Simulation summary

At the PBE+U level, HgCr2Al2O7 (C2/c) shows a net magnetization of 0.50 μ_B/atom.

At the DFT-r2SCAN level, 19H-silicon carbide (P3m1, no. 156) (-0.5% biaxial strain in the (10-10) plane) shows a computed VBM–CBM gap of 2.32 eV. Experiment gives unstrained SiC (8-layer polytype, P63mc) a band gap of 2.8 eV (optical).

At the PBE+U level, Na4MgFe3F12 (Im-3m, no. 229) shows an enthalpy of formation of -2.87 eV atom⁻¹.

At the WC level, Pb2TeS (R-3m, no. 166) shows a V/N of 29.2 Å³/atom.

According to r²SCANh, Th2CeO6 (Immm, no. 71) (-1.6% uniaxial strain along [001]) has a computed Eg^dir of 3.113 eV.

According to DFT-PBE, InAuO (Cmme, no. 67) (remark: doubtful) has a N(E) within ~0.2 eV of EF of 0.065 states/eV per atom.

At the HSEsol level, GeSi7 (Pm, no. 6) shows a computed Eg^dir of 0.905 eV.

According to DFT-PBE, La4PdNiO8 (C2/m) (at 1.5 GPa) (remark: not the ground state) has a longest Ni bond length in the first coordination shell of 2.184 angstrom and a ΔV/V of -2.138 %.

According to GLLB-SC, Ge3Si13 (Cm, no. 8) has a CBM effective mass of 0.28 m_0.

According to DFT-PBE, TiPtAl2 (Fm-3m, no. 225) (+1% uniaxial strain along [110], other dimensions held) has a mean nearest-neighbor separation of 2.702 angstrom, a minimum first-shell distance around Al of 2.700 angstrom and a longest Al bond length in the first coordination shell of 2.724 angstrom.

At the PET-MAD-S 1.6 (machine-learned potential) level, NaAu2 (Fd-3m) (-1% biaxial strain in the (001) plane) shows a minimum optical phonon frequency ω_min at the Γ point (imaginary modes negative) of 63.36 1/cm.

At the rev-vdW-DF2 level, In2B3N5 (Fmm2, no. 42) shows a V/N of 11.5 Å³/atom.

According to DFT-PBE, BaSrTi2O6 (P4/mmm) has a density of 5.502 g/cm³, a mean nearest-neighbor separation of 2.140 angstrom, a cell length a of 3.977 angstrom, a lattice constant c of 7.951 angstrom and an average of the 6 shortest interatomic distances from the Ti site of 1.988 angstrom.

According to DFT-PBEsol, BaAl2ZrO6 (Imm2) has an orientationally averaged effective hole mass (harmonic average) of 1.167 m_0.

According to DFT-PBE, Sn3S2Se (C2/m, no. 12) (C2/m order) has a total energy with respect to the Immm-ordered phase of -1.816 meV atom⁻¹.

At the DFT-r2SCAN level, antimony tetroxide (SbO2) (P4_2/mnm, no. 136) shows an enthalpy of formation of -1.30 eV atom⁻¹. In the lab, SbO2 (phase not stated) shows a formation enthalpy of -447.99 kJ/mol (298 K).